{"formula": "RbKTa2O6", "sg": "Amm2", "xc": "MACE-MPA-0 (machine-learned potential)", "remark": "without LO-TO splitting", "maximum zone-center phonon frequency (no LO-TO splitting) [1/cm]": 836}
{"formula": "GaAlSc2Mg2O8", "sg": "Pm", "xc": "LDA", "remark": "doubtful", "directionally averaged hole effective mass (harmonic mean) [m_e]": 2.086}
{"formula": "Pb2BiVO6", "sg": "P4/mmm", "xc": "PBEsol", "remark": "not the ground state", "density of states at the Fermi energy [states/eV per atom]": 0.170, "spin polarization ratio near the Fermi energy [%]": 67.01, "highest spin moment of any atom [Bohr magnetons]": 0.696}
{"formula": "KBe2BO3F2", "sg": "R-3c", "case": "+1.2% uniaxial strain along [0001]", "xc": "PBEsol", "energy relative to the unstrained structure [meV per atom]": 0.019, "uniaxial stress σ (positive in tension) [GPa]": 0.327}
{"formula": "LiZnAlF6", "sg": "P-31c", "xc": "PBE", "mass per unit volume [g/cm3]": 3.741, "average nearest-neighbor distance ⟨dNN⟩ [Å]": 1.881, "unit-cell parameter a [Å]": 4.950, "cell parameter along the c axis [Å]": 8.924, "mean distance d_avg of the 6 nearest atoms from the Zn site [Å]": 2.093}
{"formula": "thallium cobalt manganese oxide (Tl3CoMnO8)", "sg": "P21/m", "xc": "PBE+U", "net magnetic moment μ [μB/atom]": 0.0}
{"formula": "intermetallic GdNi5", "sg": "P6/mmm", "xc": "MACE-MPA-0 (machine-learned potential)", "atomic volume [Å^3/atom]": 14, "measured": "volume = 13.76 Å³/atom (diffraction)"}
{"formula": "ZrHf2S5Se", "case": "two-dimensional crystal", "xc": "PBE", "directionally averaged hole effective mass (harmonic mean) [m_e]": 0.237}
{"formula": "indium scandium oxide (InScO3)", "sg": "P63/mmc", "xc": "PW91", "ΔEf [eV atom⁻¹]": -2.6}
{"formula": "chalcopyrite SnCdAs2", "sg": "I-42d", "xc": "LDA", "atomic volume [Å^3/atom]": 27}
{"formula": "zinc indium selenide (ZnIn2Se4)", "sg": "Aem2", "case": "+1.2% biaxial strain in the (001) plane", "xc": "PBEsol", "first-shell Se bond distance (max.) [Å]": 2.654, "strain perpendicular to the (001) plane [%]": -1.250}
{"formula": "beryllium zinc oxide (Be3ZnO4)", "sg": "Amm2", "case": "+1.5% uniaxial strain along [010]", "xc": "MACE-MPA-0 (machine-learned potential)", "lowest ω_opt(Γ) (< 0 if imaginary) [1/cm]": 110.6}